- InGa2B2P5 (R3m, #160), at p = 1.5 GPa: r2SCAN theoretical direct gap Eg,dir 0.574 eV
- MgHg2Te3 (Cmc21, #36): r2SCAN lowest zone-center optical phonon frequency (negative if imaginary) 19.27 cm-1
- Y2RhGe (Amm2, #38), in the Y2AuGe lattice: HSE06 lowest zone-center optical phonon frequency (negative if imaginary) 64.10 cm-1
- Pt2B (Fm-3m): HSE06 theoretical bandgap 0.00 eV
- Mg4Se3Te (Cm, #8), +1% uniaxial deformation along [010]: r2SCAN (remark: without LO-TO splitting) highest phonon wavenumber at q = 0 (without LO–TO splitting) 306 cm-1
- BaSr3Al8 (P3m1): rev-vdW-DF2 (remark: doubtful: it includes the strain energy of another functional's geometry) formation energy per atom -0.28 eV per atom
- Ca2AuBi (Fm-3m), -2.25% biaxial strain in the (001) plane: revTPSS total energy per atom referenced to zero strain 9.306 meV per atom, average in-plane stress (tensile positive) -2.426 GPa
- Mg2SSe (R-3m), -3% biaxial strain in the (0001) plane: PBEsol theoretical bandgap 1.75 eV
- Ag2HgSnS4 (I-42m): PET-MAD-S 1.6 (machine-learned potential) formation energy per atom -0.32 eV per atom
- Na2H2Cl3F (Pm, #6): r2SCAN conduction-band effective mass 0.47 m_e
- SrNiRuGe2 (I-4m2), +1.5% biaxial strain in the (001) plane: r2SCAN atomic volume 18.8 Å³/atom
- Mg2Hg2TeSe3 (Fmm2, #42): r2SCAN formation energy per atom -0.78 eV per atom
- HgMgSe2 (Pmc21, #26), +3.6% isotropic strain within the (001) plane: PBEsol total energy per atom referenced to zero strain 16.41 meV per atom, average in-plane stress (tensile positive) 2.584 GPa
- CaMg3Se4 (Cm): HSE03 theoretical bandgap 3.31 eV
- TiMo3S2Se6 (P3m1, #156): vdW-DF3-opt1 density of states within about 0.4 eV of the Fermi energy 0.158 states/eV per atom
- Nb2Rh2BiSb (P-4m2, #115): AM05 density of states within about 0.4 eV of the Fermi energy 1.151 states/eV per atom, maximum spin magnetic moment on a single atom 0.000 μ_B
- NiTe2 (Pnnm): PBEsol atomic volume 21.9 Å³/atom [expt.: NiTe2 (P-3m1): volume 22.94 Å³/atom (diffraction)]
- BaAg2Ge2 (I4/mmm, #139): HSE06 density of states within about 0.2 eV of the Fermi energy 0.316 states/eV per atom
- V4I5Br3 (Cm): r2SCAN+D3(BJ) (remark: not the ground state; doubtful) conduction-band effective mass 2.52 m_e
- Cd5SSe4 (R3m, #160): PBEsol lowest zone-center optical phonon frequency (negative if imaginary) 24.32 cm-1
- CsRb2KH4 (Cmmm): HSE06 longitudinal wave velocity of the polycrystalline aggregate 2.979 km s⁻¹, transverse acoustic velocity vT in polycrystalline form 1.814 km s⁻¹, θD from the mean sound velocity 197.7 K
- TiAlO3 (R-3): PBEsol+DMFT max. long-lived d moment (PM state) 0.628 μ_B, instantaneous d-shell moment (maximum over sites) 1.360 μ_B, quasiparticle mass renormalisation 2.169
- MgZr3 (I4/mmm), -1.5% biaxial strain in the (001) plane: PBEsol mean Fermi velocity ⟨vF⟩ 2.828 10⁵ m/s, total energy per atom referenced to zero strain 4.992 meV per atom, average in-plane stress (tensile positive) -2.456 GPa
- hcp cadmium metal (P63/mmc, #194), at p = 6 GPa: r2SCAN (remark: doubtful: the k-mesh, or the interpolation on it, may be too coarse) in-plane ρ0 × λ (⊥ c) 12.66 10⁻¹⁶ Ω m², ρ0 × λ (∥ c) 7.751 10⁻¹⁶ Ω m²
- GaAl3InBAs6 (Cm): r2SCANh+SOC atomic volume 22.0 Å³/atom
- LiIn2SbTe2 (I-4m2), +1.5% biaxial strain in the (110) plane: PET-OMAD-S (machine-learned potential) atomic volume 33.6 Å³/atom
- BaYNO (P4/mmm, #123): TM atomic volume 18.0 Å³/atom
- In5SnBiSb2Te (P1, #1): MACE-MPA-0+D3(BJ) (machine-learned potential) compression modulus 41 GPa
- SnPtS2Te2 (P3m1, #156): rVV10 (remark: doubtful: it relaxed to a cell whose proportions differ from the given one's by over 8%; without LO-TO splitting) highest phonon wavenumber at q = 0 (without LO–TO splitting) 256 cm-1
- In2Al4P5Bi (P3m1, #156): TASK theoretical bandgap 0.41 eV
- InGa5As6 (P31m, #157), -1.5% uniaxial deformation along [11-20]: DD-RSH-CAM theoretical bandgap 1.05 eV
- Mg3Zr2 (R-3m): HSE06 lowest zone-center optical phonon frequency (negative if imaginary) 63.83 cm-1